Al5PSb4 (I-4), (100) surface, 19.0 Å film
functional: PBEsol
electron affinity: 4.41 eV

Rb2SrSnTe4 (I-42m), (100) surface, 13.0 Å film
functional: PBEsol
electron affinity: 4.01 eV

orthorhombic RbLiO (Pnma), (100) slab, 9.7 Å thick film
functional: PBEsol
electron affinity: 1.28 eV

TeSe5 (C2), (100) surface, 10.5 Å film
functional: PBEsol
electron affinity: 4.98 eV

cubic Fr2PdH6 (Fm-3m), (110) slab, 12.8 Å thick film
functional: r2SCAN
electron affinity: 1.51 eV

monoclinic Ga3PAs2 (Cc), (010) slab, 11.8 Å thick film
functional: HSE06
electron affinity: 3.86 eV

InAlAsSb (R3m), (11-20) surface, 4.3 Å film
functional: HISS
electron affinity: 3.48 eV

BiNbO4 (C2/c), (010) surface, 11.2 Å film
functional: MS1
electron affinity: 4.51 eV

tungstenite (WS2) (P63/mmc), two-dimensional (2D) nanosheet, 3 monolayers
functional: rev-vdW-DF2
electron affinity: 4.22 eV
experiment: WS2 (R3m): electron affinity = 3.62 eV (film, 1 layer, inverse photoemission with UPS)

MgZn2S2Te (Imm2), (100) surface, 8.0 Å film
functional: r²SCAN+D4
electron affinity: 3.21 eV

rhombohedral LiAuH2 (R-3m), (11-20) slab, 7.8 Å thick film
functional: r²SCAN+D3(BJ)-ATM
electron affinity: 3.55 eV

BeCd3S4 (I-42m), (100) surface, 11.2 Å film
functional: r²SCAN+rVV10
electron affinity: 5.29 eV